Crystal & Symmetry & lab value & Theory & Mean atomic volume [Å^3/atom] \\
\hline
celestine (SrSO4) & Pnma & volume 12.78 Å³/atom (diffraction) & revTPSS & 13.0 \\